DFT results

Crystal  Space group  System  Theory  Remark  Result  lab value
wolframite-type WMgO₄  -  -  PET-OMAD-S (machine-learned potential)  -  volume 11.0 Å³/atom  volume = 10.98 Å³/atom (diffraction)
orthorhombic Au₂O₃  Fdd2  -  PBE  -  calculated band gap 0.92 eV  -
cubic BAs  -  (110) surface plane, 8.5 Å thick  HSE03  -  calculated band gap 1.04 eV  BAs (cubic, F-43m): band gap = 2.1 eV (single crystal, (110) face, approximate, interior of cleaved surface, p-type, possible tip-induced band bending, scanning tunnelling spectroscopy)
trigonal CrLiPBr  P3m1  -  PBEsol  -  formation energy -0.63 eV/atom  -
cristobalite-type BPO4  I-4  neutral B interstitial, 30-atom cell, from the pure elements  SCAN  doubtful: it includes the strain energy of another functional's geometry  formation energy 4.07 eV  -
trigonal B₆N₃AsP₂  P31m  -  PBE  doubtful: it includes the strain energy of another functional's geometry  formation energy -0.09 eV/atom  -
TaSi2  -  (0001) film, about 9 Å thick, with As for the outermost Si  PBEsol  -  density of states within about 0.2 eV of the Fermi level 0.325 states/eV per atom  -
rocksalt TiN  -  (110) surface plane, 9.0 Å thick  BLYP  doubtful: it includes the strain energy of another functional's geometry  surface energy 2.19 J/m2  -
tetragonal Al₄Ba  I4/mmm  (100) surface plane, 13.6 Å thick  r²SCAN  doubtful  density of states within about 0.2 eV of the Fermi level 0.345 states/eV per atom  -
monoclinic Mo₂NbTaTi₂Si₁₂  C2  -  PBEsol  -  density of states within about 0.4 eV of the Fermi level 0.329 states/eV per atom; energy of mixing from TiNbMoSi6 and TiTaMoSi6 in the P2 structure -0.091 meV/atom  -
rock-salt CdS  Fm-3m  (001) surface, 16.2 Å film  HSE06  -  calculated band gap 1.18 eV  bulk CdS (β): band gap = 2.5 eV (single crystal)
TaNO  C2/m  -  PBE  doubtful: it includes the strain energy of another functional's geometry  formation energy -1.87 eV/atom  -
cubic perovskite SnSrO₃  -  -  MACE-MPA-0+D3(BJ) (machine-learned potential)  -  volume 13.6 Å³/atom  SnSrO3 (Pnma): volume = 13.13 Å³/atom (diffraction)
monoclinic Ga₂In₂As₃Sb  Pm  -  r²SCAN  doubtful: it includes the strain energy of another functional's geometry  formation energy -0.31 eV/atom  -
hexagonal NiPdSi  P-62m  substitutional Ge on the Si site (next to 3 Ni and 6 Pd), Ge doping level: 11.1%  PBEsol  -  density of states within about 0.4 eV of the Fermi level 0.279 states/eV per atom  -
GeSi5  I-4m2  P substituting for Si (site 1 of 3), 1 in 25  PBEsol  -  lattice constant a 3.859 Å; lattice constant c 16.43 Å; mean distance from the doped site to its 4 nearest neighbours 2.365 Å; change in volume per atom -0.766 %  -